Computed values

With DFT-LDA, we obtain for Zn and Si co-doped wurtzite GaN (16.7% and 16.7% of cation sites, respectively) ((0001) film, 0% biaxial strain, one Ga<sub>32</sub>Zn<sub>8</sub>Si<sub>8</sub>N<sub>48</sub> SQS) (remark: not checked against measurements) a lattice constant a of 3.124 Å and a lattice constant c of 5.094 Å. With GGA-PBEsol, we obtain for B1-phase Ga<sub>0.75</sub>Sc<sub>0.25</sub>N with Al occupying 50% of cation sites (zero pressure, one Al<sub>24</sub>Sc<sub>12</sub>Ga<sub>12</sub>N<sub>48</sub> SQS) a lattice constant a of 4.213 Å. Calculations on perovskite BaTiO<sub>3</sub>:Hf (4 Hf_Ti per 8 f.u.) (a single unstressed quasirandom cell of Cc symmetry, pseudocubic lattice parameters a ≤ b ≤ c) with r2SCAN+rVV10 (remark: not checked against measurements) yield a lattice constant a of 4.088 Å, a lattice constant b of 4.091 Å, a lattice constant c of 4.091 Å, a volume per formula unit of 68.40 Å³, a mean bond angle at the anions that join octahedra of 175.8 degrees and a largest deviation of a cell angle from 90° of 0.1 degrees. Calculations on cubic Ni (nickel) (Fm-3m, No. 225) (ferromagnetic phase) with RPBE yield a lattice constant a of 3.554 Å. Measurements on it find a = 3.52 Å (cubic, 300 K). With GGA-PBEsol, we obtain for Gd/F co-substituted rutile TiO<sub>2</sub> (1 Ti-site Gd and 1 O-site F per 8 f.u.) (lowest-energy configuration found, relaxed to zero stress, space group P1, parent rutile axes with a ≤ b) (remark: not checked against measurements) a lattice constant a of 4.822 Å, a lattice constant b of 4.852 Å, a lattice constant c of 2.976 Å, a volume per formula unit of 34.56 Å³ and a largest deviation of a cell angle from 90° of 7.0 degrees. With DFT-LDA, we obtain for HfO<sub>2</sub> (polar orthorhombic Pca2₁) doped with Y on 12.5% of the cation sublattice and charge-balanced by vacancies on 3.12% of O sites ((111) film, 0% biaxial strain, one Hf<sub>28</sub>Y<sub>4</sub>O<sub>62</sub> SQS) (remark: not checked against measurements) a lattice constant a of 5.181 Å, a lattice constant b of 5.023 Å and a lattice constant c of 5.069 Å. Calculations on wurtzite GaN with 33.3% Lu on the cation sublattice ((0001) film, -3% biaxial strain, one Ga<sub>32</sub>Lu<sub>16</sub>N<sub>48</sub> SQS) with DFT-LDA (remark: not checked against measurements) yield a lattice constant a of 3.227 Å and a lattice constant c of 5.381 Å. Calculations on wurtzite Al0.75Sc0.25N with B on 4.17% of the cation sites (stress-free, one quasi-random Al34Sc12B2N48 cell) with GGA-PBEsol (remark: not checked against measurements) yield a lattice constant a of 3.207 Å and a lattice constant c of 4.949 Å. With r2SCAN+rVV10, we obtain for Zr-alloyed anatase TiO<sub>2</sub> with 2 Zr on the Ti sublattice per 8 formula units (single SQS, zero stress, space group P-1, ideal anatase axes with a ≤ b) (remark: not checked against measurements) a lattice constant a of 3.829 Å, a lattice constant b of 3.831 Å, a lattice constant c of 9.861 Å, a volume per formula unit of 36.16 Å³ and a largest deviation of a cell angle from 90° of 0.2 degrees. With DFT-LDA, we obtain for r-TiO<sub>2</sub> (rutile phase) ((100) film at +1% biaxial strain, space group Pnnm, the ideal rutile cell's axes) (remark: not checked against measurements) a lattice constant a of 4.491 Å, a lattice constant b of 4.597 Å, a lattice constant c of 2.948 Å and a volume per formula unit of 30.44 Å³. With r²SCAN, we obtain for Hf<sub>0.5</sub>Zr<sub>0.5</sub>O<sub>2</sub>:Ce (Pca2₁, Ce on 6.25% of cation sites) ((111) film, 0% biaxial strain, one Hf<sub>15</sub>Zr<sub>15</sub>Ce<sub>2</sub>O<sub>64</sub> SQS) (remark: not checked against measurements) a lattice constant a of 5.281 Å, a lattice constant b of 5.084 Å and a lattice constant c of 5.110 Å. With r2SCAN+rVV10, we obtain for layered hexagonal (held flat) GaN with Lu on 16.7% of the cation sites (clamped to the wurtzite phase's (0001) plane at -2% biaxial strain, one quasi-random Ga40Lu8N48 cell) (remark: not checked against measurements) a lattice constant a of 3.200 Å and a lattice constant c of 5.540 Å. With DFT-LDA, we obtain for wurtzite GaN with 50% Gd on the cation sublattice (zero pressure, one Ga<sub>24</sub>Gd<sub>24</sub>N<sub>48</sub> SQS) (remark: not checked against measurements) a lattice constant a of 3.545 Å and a lattice constant c of 5.226 Å. Calculations on rutile-phase TiO<sub>2</sub> with 3 substitutional Te on the Ti sublattice per 8-formula-unit supercell (single SQS, zero stress, space group C2, ideal rutile axes with a ≤ b) with GGA-PBEsol (remark: not checked against measurements) yield a lattice constant a of 4.855 Å, a lattice constant b of 4.855 Å, a lattice constant c of 3.102 Å, a volume per formula unit of 36.47 Å³ and a largest deviation of a cell angle from 90° of 3.7 degrees. Calculations on wurtzite AlN with 4.17% B on the cation sublattice (zero pressure, one Al<sub>46</sub>B<sub>2</sub>N<sub>48</sub> SQS) with HSE (remark: not checked against measurements) yield a lattice constant a of 3.083 Å and a lattice constant c of 4.935 Å. With r2SCAN+rVV10, we obtain for polar orthorhombic ZrO<sub>2</sub> (space group Pca2₁) ((001) layer biaxially strained by -1%) (remark: not checked against measurements) a lattice constant a of 5.218 Å, a lattice constant b of 5.010 Å and a lattice constant c of 5.116 Å. With r²SCAN, we obtain for (Ca, Si)-codoped AlN in the rocksalt structure (8.33% and 8.33% of cation sites, respectively) (zero pressure, one Al<sub>40</sub>Ca<sub>4</sub>Si<sub>4</sub>N<sub>48</sub> SQS) (remark: not checked against measurements) a lattice constant a of 4.105 Å. Calculations on hexagonal wurtzite Al<sub>0.67</sub>Sc<sub>0.33</sub>N with a cation-site Ca fraction of 2.08% and an anion-site O fraction of 2.08% (zero pressure, one Al<sub>31</sub>Sc<sub>16</sub>CaN<sub>47</sub>O SQS) with r2SCAN+rVV10 (remark: not checked against measurements) yield a lattice constant a of 3.278 Å and a lattice constant c of 4.987 Å. With GGA-PBEsol, we obtain for hexagonal GaN (gallium mononitride) (P6<sub>3</sub>mc, No. 186) (WZ structure, constant hydrostatic P = 8 GPa) a lattice constant a of 3.144 Å and a lattice constant c of 5.124 Å. With r²SCAN, we obtain for tetragonal CaGa<sub>2</sub>Al<sub>2</sub> (I4/mmm, No. 139) a lattice constant a of 4.242 Å and a lattice constant c of 10.957 Å. When it is measured, a = 4.278, c = 11.015 Å (diffraction). Calculations on cation-codoped polar orthorhombic Hf<sub>0.5</sub>Zr<sub>0.5</sub>O<sub>2</sub> containing Gd (6.25% of cation sites) and Ta (6.25% of cation sites) (zero pressure, one Hf<sub>14</sub>Zr<sub>14</sub>Gd<sub>2</sub>Ta<sub>2</sub>O<sub>64</sub> SQS) with r2SCAN+rVV10 (remark: not checked against measurements) yield a lattice constant a of 5.261 Å, a lattice constant b of 5.056 Å and a lattice constant c of 5.078 Å. With r²SCAN, we obtain for orthorhombic Ca<sub>2</sub>Pd<sub>2</sub>Ge (Fdd2, No. 43) (c < a < b setting) a lattice constant a of 9.953 Å, a lattice constant b of 15.517 Å and a lattice constant c of 5.550 Å. Calculations on cation-codoped polar orthorhombic ZrO<sub>2</sub> containing Mg (3.12% of cation sites) and Ta (6.25% of cation sites) (zero pressure, one Zr<sub>29</sub>Ta<sub>2</sub>MgO<sub>64</sub> SQS) with HSE (remark: not checked against measurements) yield a lattice constant a of 5.261 Å, a lattice constant b of 5.041 Å and a lattice constant c of 5.072 Å. Calculations on rock salt Al0.83Sc0.17N with In on 16.7% of the cation sites (stress-free, one quasi-random Al32Sc8In8N48 cell) with DFT-LDA (remark: not checked against measurements) yield a lattice constant a of 4.212 Å.